Computed values

crystal & space group & system & theory & calculated min. direct gap [eV] & experiment \\
\hline
β-cristobalite SiO2 & I-42d & -4.5% biaxial strain in the (110) plane & GW (G0W0 from LDA) & 9.445 & unstrained SiO2 (P42/mnm): optical gap 8.75 eV (single crystal, 290 K, optical absorption threshold) \\
LiI & Fm-3m & +2% uniaxial strain along [001] & GW (G0W0 from PBE) & 6.160 & unstrained LiI (rock salt, Fm-3m): band gap 6.1 eV (mostly low-temperature values) \\
zinc-blende AlP & F-43m & -1.6% biaxial strain in the (110) plane & HSE06@PBE & 4.181 & unstrained AlP (zincblende, F-43m): smallest direct gap 3.62 eV (300 K, excitonic gap, photoluminescence) \\
cubic CdS & No. 216 & external pressure of 8 GPa & r2SCAN & 1.736 & CdS (sphalerite, F-43m) at ambient pressure: band gap 2.42 eV (298 K) \\
zinc-blende CdTe & F-43m & +1% biaxial strain in the (001) plane & PBEsol & 0.574 & unstrained CdTe (zinc blende, F-43m): band gap 1.5 eV \\
Mg3NF3 & Pm-3m & +1.2% biaxial strain in the (111) plane & GW (G0W0 from PBE) & 6.197 & - \\
AlSb & - & +1.5% [001] uniaxial strain & HSE06 & 2.277 & unstrained AlSb (F-43m): smallest direct gap 2.3 eV (300 K) \\
zinc-blende ZnSe & F-43m & at 2 GPa & GW (G0W0 from PBE) & 2.531 & ZnSe (F-43m) at ambient pressure: band gap 2.8 eV (bulk) \\
HAlO2 & Pmn21 & - & GW (G0W0 from PBE) & 8.877 & - \\
ferroelectric LiNbO3 & R3c & at 4 GPa & PBEsol & 3.578 & LiNbO3 (R3c) at ambient pressure: smallest direct gap 4.3 eV (single crystal, 298 K, direct transition) \\
BN & No. 42 & - & PBE0@PBE & 6.631 & BN (hexagonal layered, P63/mmc): smallest direct gap 6.36 eV (film, 300 K, photocurrent excitation spectroscopy) \\
rhombohedral perovskite KNbO$_3$ & - & - & PBEsol & 2.998 & - \\
AlN & - & - & GW (G0W0 from PBEsol) & 5.764 & band gap 6.23 eV (wurtzite, direct) \\
zircon-type YAsO4 & I41/amd & - & mBJ & 5.877 & - \\
rhombohedral Al$_4$C$_3$ & - & external pressure of 2 GPa & mBJ & 2.714 & - \\
α-LiAlO$_2$ & No. 166 & external pressure of 3 GPa & GW (G0W0 from PBE) & 9.576 & - \\
GaAs & - & - & rSCAN & 0.916 & band gap 1.43 eV (sphalerite, at Γ) \\
α-B$_6$O & - & -3% biaxial strain parallel to (0001) & PBE+D3 & 2.086 & - \\
YScInN$_3$ & No. 156 & - & LDA & 1.952 & - \\
2H-SiGe & - & - & HSE06 & 1.132 & - \\
fluorite-type SrF$_2$ & - & - & PBEsol & 6.947 & - \\
InP & - & +0.75% biaxial strain parallel to (001) & LDA & 0.345 & unstrained InP (F-43m): band gap 1.34 eV (298 K) \\
SrCd$_2$Sb$_2$ & No. 164 & - & r2SCAN & 0.395 & - \\
rutile SnO$_2$ & - & - & HSE06+D3(BJ) & 2.758 & band gap 3.6 eV (tetragonal) \\
cubic HgF$_2$ & - & - & GW (G0W0 from PBE) & 2.499 & - \\
RbLaS2 & R-3m, no. 166 & - & PBEsol & 2.709 & - \\
Bi$_2$O$_2$Se & No. 139 & - & HSE06@PBE & 2.235 & - \\
NaCl-type TlBr & - & - & r2SCAN+SOC & 2.096 & TlBr (CsCl structure, Pm-3m): smallest direct gap 3.02 eV (4.2 K, X6+ to X6-) \\
Al$_2$PSb & No. 115 & external pressure of 2 GPa & PBEsol & 0.493 & - \\
GaAl$_2$N$_3$ & No. 156 & - & HSE06@PBE & 4.338 & GaAl2N3 (alloy, P63mc): band gap 4.87 eV (film, optical transmittance and reflectance) \\
ZnTe & - & external pressure of 4 GPa & HSE06@PBE & 2.583 & ZnTe (F-43m) at ambient pressure: band gap 2.26 eV (298 K) \\
zinc-blende AlAs & F-43m & +3% uniaxial strain along [110], other dimensions held & HSE06@PBE & 2.402 & unstrained AlAs (zinc blende, F-43m): smallest direct gap 2.9 eV (photoresponse of surface barrier contact) \\